Computed values

With B3LYP, we obtain for Hg3Se2Br2 (C2/m) (remark: it relaxed far from the starting structure) a cell volume per atom of 34.5 Å³/atom. Experiment gives Hg3Se2Br2 (C2/m) a volume of 28.79 Å³/atom (diffraction).

Calculations on CsDyCdSe3 (Cmcm, No. 63) with revTPSS (remark: 4f levels left out) yield a calculated minimum direct energy gap of 2.31 eV. As measured, it has a band gap of 2.51 eV (single crystal, (001) face).

With PBE0, we obtain for rhombohedral BiI3 (geometry from r2SCAN plus rVV10 nonlocal correlation) a calculated minimum direct energy gap of 3.74 eV. When it is measured, the smallest direct gap is 1.96 eV (single crystal, spectroscopic ellipsometry).

Calculations on Cs2SnI6 (Fm-3m) with DFT-HSE06 yield an a of 11.957 angstrom. Experiment gives it a = 11.653 Å (powder, diffraction).

Calculations on TiAl3-type TaPd3 with RPBE yield an a of 3.953 angstrom and a unit-cell edge length c of 8.122 angstrom. Experimentally, it has a = 3.88, c = 7.978 Å (D022).

Calculations on klockmannite CuSe (P63/mmc, No. 194) with vdW-DF2 yield an enthalpy of formation of -0.18 eV per atom. Measurements on it find a formation enthalpy of -39.5 kJ/mol (298 K).

With HSE06+D3, we obtain for hexagonal HoMnO3 (P63cm, No. 185) an a of 6.048 angstrom and a unit-cell edge length c of 11.323 angstrom. Experiment gives it a = 6.142, c = 11.42 Å (hexagonal).

Calculations on MgSiO3 ilmenite with DFT-PBEsol yield an a of 4.746 angstrom and a unit-cell edge length c of 13.592 angstrom. Experimentally, MgSiO3 (R-3) has a = 4.744, c = 13.566 Å (akimotoite, 298 K).